K3Nb3Si2O13 (P-62c): theory against experiment

### Volume
| source | value | notes |
|---|---|---|
| r2SCAN meta-GGA | 13.41 Å³/atom | calculated |
| experiment | 13.44 Å³/atom | 293 K, diffraction |